Ag2Al5 (C2/m), on the lattice of Co2Al5 by r2SCAN meta-GGA => resistivity at 300 K 4.4 μΩ cm
N₄TiV₂Zr (P3m1, trigonal) by DFT (PBEsol) => resistivity at 300 K 51.9 μΩ cm
PtTe (Cmcm, orthorhombic) by r2SCAN meta-GGA => resistivity at 300 K 11.4 μΩ cm
CoRhRu₂ (P2/m, monoclinic) by r2SCAN meta-GGA => resistivity at 300 K 9.2 μΩ cm
Al₂Mo₅Ru (P4̄m2, tetragonal) by r2SCAN meta-GGA => resistivity at 300 K 20.0 μΩ cm
BaCuGe₂ (R3̄m, rhombohedral) by DFT (PBEsol) => resistivity at 300 K 25.4 μΩ cm
ZrHfGa6 (P4/mmm) by DFT (PBEsol) => resistivity at 300 K 12.3 μΩ cm
beta-LiAl (Fd-3m), +0.75% biaxial strain in the (110) plane by DFT (PBEsol) => resistivity at 300 K 33.9 μΩ cm [measured: unstrained LiAl (Fd-3m): resistivity 21 μΩ cm (295 K)]
GePt₂ (P6̄2m, hexagonal), in the unit cell of Ni₂Ge by DFT (PBEsol) => resistivity at 300 K 9.5 μΩ cm
NbTa₄W (P4/mmm, tetragonal) by r2SCAN meta-GGA => resistivity at 300 K 15.6 μΩ cm
Ni₂RhTa (I4̄m2, tetragonal) by r2SCAN meta-GGA => resistivity at 300 K 17.5 μΩ cm
BaLa (P3̄m1, trigonal), in the unit cell of BaSr by r2SCAN meta-GGA (remark: doubtful) => resistivity at 300 K 240.9 μΩ cm